{"formula": "LuBi(PO₄)₂", "sg": "P3₂21, no. 154", "xc": "DFT (r2SCAN)", "ΔHf [eV atom⁻¹]": -2.62}
{"formula": "LiSi", "sg": "I41/a", "xc": "DFT (r2SCAN)", "volume per atom [Å3/atom]": 15.6, "measured": "volume = 15.70 Å³/atom (293 K, diffraction)"}
{"formula": "BP5", "sg": "Amm2", "xc": "DFT (r2SCAN)", "ΔHf [eV atom⁻¹]": -0.03}
{"formula": "LuAgS₂", "sg": "R3m, no. 160", "xc": "DFT (r2SCAN)", "net magnetization [μB per atom]": 0.00}
{"formula": "Ba2NI", "sg": "P-3m1", "xc": "r2SCAN+rVV10", "theoretical density [g cm⁻³]": 5.63, "E_coh [eV atom⁻¹]": 3.99}
{"formula": "Ir4ZnB3", "sg": "Pmmm", "case": "wavelength: 633, thickness: 10", "xc": "PBEsol, from the optical spectrum", "plasma frequency of the conduction electrons [eV]": 5.67}
{"formula": "Mg₃Ir", "sg": "P6₃/mmc, no. 194", "xc": "DFT (r2SCAN)", "calculated Eg [eV]": 0.00}
{"formula": "GdSbO₂Br₂", "sg": "P4mm, no. 99", "xc": "r2SCAN+rVV10", "calculated minimum direct band gap [eV]": 2.62}
{"formula": "CaAuAs", "sg": "F-43m", "xc": "r2SCAN+rVV10", "theoretical density [g cm⁻³]": 7.52, "formation energy ΔEcp relative to the most competing phases [meV/atom]": 184, "E_coh [eV atom⁻¹]": 3.83, "Fermi-level density of states [per eV per atom]": 0.01}
{"formula": "BiAsO₃", "sg": "P2₁/m, no. 11", "xc": "DFT (r2SCAN)", "ΔHf [eV atom⁻¹]": -1.30}
{"formula": "CsSn₂Br₅", "sg": "I4/mcm, no. 140", "xc": "HSE06+D3", "calculated minimum direct band gap [eV]": 3.28, "theoretical density [g cm⁻³]": 4.89, "formation energy ΔEcp relative to the most competing phases [meV/atom]": -21, "measured": "band gap = 3.3 eV (powder, diffuse reflectance)"}
{"formula": "MgWN₂", "sg": "P6₃/mmc, no. 194", "xc": "DFT (r2SCAN)", "electron effective mass for density of states calculations [m_e]": 2.94, "smallest principal value of the conduction-band effective mass tensor [m_e]": 0.35, "electron effective mass in the heaviest direction [m_e]": 25.63, "energy of the next band above the CBM at the same k-point, relative to the CBM [eV]": 0.00, "DOS effective mass md* for holes [m_e]": 0.44, "hole effective mass in the lightest direction [m_e]": 0.30}
{"formula": "MoTcAlSi2", "sg": "I4mm", "xc": "DFT (r2SCAN)", "remark": "the magnetic order is undecided", "maximum local moment m_max [μ_B]": 0.26, "volume magnetization μ0M [T]": 0.10, "modulus of the electron spin polarization P(EF) [%]": 10, "magnetic energy difference ΔE = E_other − EFM (lowest-energy other order) [meV per magnetic atom]": 3}
{"formula": "KSbCl₄", "sg": "Cmc2₁, no. 36", "xc": "r2SCAN+rVV10", "theoretical density [g cm⁻³]": 2.77, "formation energy ΔEcp relative to the most competing phases [meV/atom]": 47, "E_coh [eV atom⁻¹]": 2.97}
{"formula": "MgGa₂S₄", "sg": "I4̄, no. 82", "xc": "r2SCAN+rVV10", "volume per atom [Å3/atom]": 21.8, "measured": "MgGa2S4 (C2/c): volume = 20.81 Å³/atom (diffraction)"}
{"formula": "NaMnSb", "sg": "P4/nmm", "xc": "r2SCAN+rVV10", "volume per atom [Å3/atom]": 24.2}